formula  space group  system  functional  remark  result  observed
tetragonal Ge1 Ir2 La1  #141  Ge-site Si, 25% Si doping  DFT-HSE06  -  near-Fermi-level density of states (DOS, window half-width ≈ 0.4 eV) 0.285 states/eV per atom  -
triclinic MgC₅P₂H₁₆O₉Cl₂  #2  neutral O vacancy (site 1 of 9), periodic cell with 70 atoms  DSH  -  calculated largest energy gap near the Fermi level 8.853 eV; calculated energy gap between occupied and unoccupied states 8.853 eV  -
orthorhombic Al1 Ir1 Ni1 Y2  #44  (100) surface plane, 6.2 Å thick  DFT-PBEsol  -  near-Fermi-level density of states (DOS, window half-width ≈ 0.2 eV) 0.688 states/eV per atom  -
orthorhombic Al1 As3 Ga6 P4  #44  neutral Ga vacancy (site 5 of 6), 28-atom host supercell, chemical potentials taken from the elemental phases  DFT-HSE06  doubtful: it includes the strain energy of another functional's geometry  formation energy 4.8 eV  -
ZnGeO3  Pnma  P substituting for Zn, 12.5% P  DFT (LDA)  -  calculated energy gap between occupied and unoccupied states 0.000 eV  -
dichromium boride  -  thin film exposing the (010) face, around 7 angstroms thick, outermost chromium swapped out for manganese  DFT-PBEsol  doubtful  near-Fermi-level density of states (DOS, window half-width ≈ 0.2 eV) 0.977 states/eV per atom; spin polarisation in the vicinity of the Fermi level -8.53 %; maximum site-projected spin moment 2.354 Bohr magnetons  -
rhombohedral In3 Se2  #166  (101̄1) surface plane, 10.5 Å thick  DFT-PBEsol  -  calculated band gap 0.0 eV  -
trigonal Fe2 O9 Sn1 Sr3  #147  neutral Sr vacancy (site 2 of 2), periodic cell with 45 atoms  DFT-HSE06  -  near-Fermi-level density of states (DOS, window half-width ≈ 0.4 eV) 0.114 states/eV per atom; spin polarisation in the vicinity of the Fermi level 71.01 %; total spin magnetic moment of the cell 22 Bohr magnetons; maximum site-projected spin moment 3.815 Bohr magnetons  -
monoclinic Mo6 Nb3 W1  #11  (010) surface plane, 9.0 Å thick  DFT-r2SCAN  -  near-Fermi-level density of states (DOS, window half-width ≈ 0.2 eV) 0.736 states/eV per atom  -
monoclinic scandium niobate  #12  (110) surface plane, 7.4 Å thick  DFT-HSE06  -  ionisation energy 8.0 eV  -
hexagonal N6 V1 W5  #187  neutral W vacancy (site 2 of 3), periodic cell with 48 atoms  DFT-r2SCAN  -  mean outward NN displacement Δr around the defect 0.005 Å; largest displacement magnitude among host-lattice atoms 0.197 Å  -
tetragonal Mo1 O6 Sc2  #121  -  DFT-HSE06  -  calculated band gap 4.7 eV  -
Sb4O5Br2  P21/c  neutral Br vacancy, 44-atom cell  DFT-HSE06  doubtful  calculated largest energy gap near the Fermi level 1.604 eV  undoped Sb4O5Br2 (P21/c): band gap = 3.4 eV (powder, UV-vis absorption edge)
rhombohedral Nb7 Rh1  #166  neutral Nb vacancy (site 1 of 3), Rh-rich limit, 32-atom supercell  DFT-PBEsol  -  formation energy 3.2 eV  -
trigonal Al1 C1 Nb1 W1  #164  Al-site Ge, 1/8 substitution  DFT-PBEsol  -  energy of substitution 0.4 eV  -
rhombohedral Hf1 N4 Nb1 Zr2  #166  (112̄0) surface plane, 4.8 Å thick  DFT-PBEsol  -  electron work function 3.5 eV  -